First-principles data

Q: What does GFN1-xTB (tight binding) give for In4AlP5 [I-4m2]?
A: The cell volume per atom is 25.4 Å3/atom.

Q: What does PBEsol give for orthorhombic Ti3MoC2N2 [Cmmm]?
A: The cell volume per atom is 9.6 Å3/atom.

Q: What does PET-OMAD-S (machine-learned potential) give for In5P4Sb [I-4m2] (-1% biaxial strain in the (001) plane)?
A: The cell volume per atom is 26.8 Å3/atom.

Task: estimate the PET-OMat-S (machine-learned potential) result for YAlO3 perovskite (at 6 GPa).
Answer: cell volume per atom 10.1 Å3/atom
As measured, YAlO3 (P63/mmc) at ambient pressure has a volume of 12.34 Å³/atom (diffraction).

Task: estimate the r2SCAN+D3(BJ) result for orthorhombic LaPtInGa2 [F222].
Answer: cell volume per atom 20.5 Å3/atom

Task: estimate the r²SCAN result for monoclinic AgCuGa2Te3S [Cm] (+3% biaxial strain in the (001) plane).
Answer: cell volume per atom 27.0 Å3/atom

Q: What does PET-MAD-S 1.6 (machine-learned potential) give for trigonal Al2NP [P3m1]?
A: The cell volume per atom is 14.9 Å3/atom.

Task: estimate the r²SCAN result for orthorhombic LaYAg2 [Amm2].
Answer: cell volume per atom 26.7 Å3/atom

Q: What does HSE06 give for Zr3Sc3Ru2Pd4 [I4/mmm] (-0.8% biaxial strain in the (110) plane)?
A: The cell volume per atom is 17.6 Å3/atom.

Q: What does OFR2 give for hexagonal Sc2TiB6 [P6/mmm]?
A: The cell volume per atom is 9.5 Å3/atom.

Task: estimate the r²SCAN result for orthorhombic Ta5Pt [Cmmm].
Answer: cell volume per atom 17.4 Å3/atom

Task: estimate the HSE06 result for bct Si [I4/mmm] (at 4 GPa).
Answer: cell volume per atom 20.3 Å3/atom
Measurements on Si (Fd-3m) at ambient pressure find a volume of 20.02 Å³/atom (298 K, diffraction).

Q: What does LDA give for orthorhombic Zr2Pd2LiAg [Amm2]?
A: The cell volume per atom is 16.8 Å3/atom.

Task: estimate the r²SCAN result for monoclinic Pb2ZnSeS2 [C2/c].
Answer: cell volume per atom 24.5 Å3/atom

Q: What does HISS give for RuNbCN [Amm2]?
A: The cell volume per atom is 10.3 Å3/atom.

Task: estimate the r²SCAN result for tetragonal Cu2HgSiSe4 [I-42m] (-3% biaxial strain in the (001) plane).
Answer: cell volume per atom 22.0 Å3/atom

Q: What does PBEsol give for CuGeAsTe [R3m]?
A: The cell volume per atom is 24.2 Å3/atom.

Task: estimate the MACE-MPA-0+D3(BJ) (machine-learned potential) result for orthorhombic HfO2 [Pmn21].
Answer: cell volume per atom 11.1 Å3/atom
When HfO2 (P21/c) is measured, the volume is 11.53 Å³/atom (diffraction).

Q: What does PBEsol give for tetragonal PbS2 [P42/mnm]?
A: The cell volume per atom is 26.1 Å3/atom.

Task: estimate the r²SCAN result for TaWZr2C4 [P2/m].
Answer: cell volume per atom 11.7 Å3/atom

Q: What does HSE06 give for cubic Cs2FeCdC6N6 [Fm-3m] (at 8 GPa)?
A: The cell volume per atom is 17.4 Å3/atom.

Q: What does PBEsol give for monoclinic Na2CdSnS3Se [Cm]?
A: The cell volume per atom is 27.3 Å3/atom.

Q: What does r²SCAN give for orthorhombic SiO2 [C2221] (at 6 GPa)?
A: The cell volume per atom is 12.4 Å3/atom.
In the lab, SiO2 (C2221) at ambient pressure shows a volume of 15.08 Å³/atom (diffraction).

Task: estimate the rev-vdW-DF2 result for monoclinic La2Y2TeSe3At4 [Cm].
Answer: cell volume per atom 38.5 Å3/atom